MACE-MPA-0 (machine-learned potential) run on Bi1 Hf1 Na1 O6 Sr1 (space group F4̄3m, No. 216) finished: average volume per atom = 14.4 A^3/atom
DFT-PBEsol run on Fe3Ni5 (space group R-3m), +1.6% biaxial strain in the (0001) plane finished: average volume per atom = 10.9 A^3/atom
SevenNet-0 (machine-learned potential) run on CePtSi (space group I41md), at 4.5 GPa finished: average volume per atom = 20.2 A^3/atom
PET-OMat-S (machine-learned potential) run on Co2 Ga1 U2 (space group P4/mbm, No. 127) finished: average volume per atom = 17.0 A^3/atom
PET-OMAD-S+D3(BJ) (machine-learned potential) run on Ag1 Li2 S3 Se1 Ta1 (space group Cm, No. 8), Cm-ordered, unlike-pair fraction 100% finished: average volume per atom = 24.7 A^3/atom
rVV10 run on Ar (argon) (space group R3̄m, No. 166) (remark: doubtful: two programs disagree under rVV10) finished: average volume per atom = 34.6 A^3/atom
hybrid DFT (HSE06) run on Cd1 Cu2 Se2 Si1 Te2 (space group C2, No. 5) finished: average volume per atom = 25.3 A^3/atom
DFT (r2SCAN) run on Pb4 S2 Sn1 Te3 (space group I4mm, No. 107), +1.6% isotropic strain within the (001) plane finished: average volume per atom = 32.5 A^3/atom
HSEsol run on Y2Zn2In (space group P4/mbm) finished: average volume per atom = 22.3 A^3/atom
DFT (r2SCAN) run on Bi2Si3O9 (space group P63/m), -0.75% biaxial strain in the (10-10) plane finished: average volume per atom = 13.6 A^3/atom
optB88-vdW run on TaW2 (space group Fd-3m) finished: average volume per atom = 17.4 A^3/atom
DFT (r2SCAN) run on Ga2AsSb (space group Amm2) finished: average volume per atom = 25.8 A^3/atom
DFT-PBEsol run on Al2 Mn1 Ni1 (space group P4/mmm, No. 123) finished: average volume per atom = 12.2 A^3/atom
DFT-PBEsol run on Pb1 Pd8 Sn3 (space group Pm, No. 6), -1% [100] uniaxial strain finished: average volume per atom = 16.7 A^3/atom
DFT-PBEsol run on Mo1 Nb2 O8 (space group Cmm2, No. 35) finished: average volume per atom = 13.9 A^3/atom
SevenNet-0 (machine-learned potential) run on Ni1 Zr4 (space group I4/mmm, No. 139) finished: average volume per atom = 20.7 A^3/atom
PET-OMat-S (machine-learned potential) run on Al1 Mo1 (space group C2/m, No. 12) finished: average volume per atom = 15.5 A^3/atom
hybrid DFT (HSE06) run on Cd4Sb2Se (space group I4/mmm) finished: average volume per atom = 29.7 A^3/atom
DFT (r2SCAN) run on NaInS2 (space group I-42d) finished: average volume per atom = 26.4 A^3/atom [measured: NaInS2 (R-3m): volume = 20.76 Å³/atom (diffraction)]
rVV10 run on C₁₂H₁₀Cl₂HgN₂O₄ (space group P1̄, No. 2), at 1.5 GPa finished: average volume per atom = 10.3 A^3/atom [measured: C12H10Cl2HgN2O4 (P-1) at ambient pressure: volume = 11.63 Å³/atom (298 K, diffraction)]
DFT-PBEsol run on Sc3YN2 (space group P63/mmc) finished: average volume per atom = 16.4 A^3/atom
vdW-DF-cx run on Cd4Se3Te (space group Cm), +2.4% biaxial strain in the (100) plane finished: average volume per atom = 30.4 A^3/atom
PET-MAD-S 1.6 (machine-learned potential) run on Ag1 K1 O2 (space group Pmmm, No. 47), -3% isotropic strain within the (001) plane finished: average volume per atom = 14.9 A^3/atom
MACE-MPA-0 (machine-learned potential) run on Pb2Hf2ZrO8 (space group C2/m) finished: average volume per atom = 16.1 A^3/atom
SevenNet-0 (machine-learned potential) run on Ba2 Mn1 S6 U1 (space group Fm3̄m, No. 225), +1.5% [110] uniaxial strain finished: average volume per atom = 25.2 A^3/atom
DFT (LDA) run on Ag1 Cl3 K1 (space group R3̄c, No. 167), -0.8% isotropic strain within the (0001) plane finished: average volume per atom = 23.4 A^3/atom
MACE-MPA-0 (machine-learned potential) run on Ag2 Co1 Mo1 (space group Cmcm, No. 63) finished: average volume per atom = 15.6 A^3/atom
vdW-DF3-opt1 run on MgCd4STe4 (space group I-4m2) finished: average volume per atom = 32.3 A^3/atom
DFT (r2SCAN) run on Cd4 Mg3 S6 Se1 (space group R3m, No. 160) finished: average volume per atom = 24.7 A^3/atom
DFT-PBEsol run on As2 Ga1 In3 Sb2 (space group Fmm2, No. 42), -1.5% isotropic strain within the (001) plane finished: average volume per atom = 29.2 A^3/atom
AM05 run on K2 Pd1 (space group P6/mmm, No. 191) finished: average volume per atom = 29.1 A^3/atom
DFT-PBEsol run on Ga6Al2P5Sb3 (space group R3m), -0.8% biaxial strain in the (11-20) plane finished: average volume per atom = 23.0 A^3/atom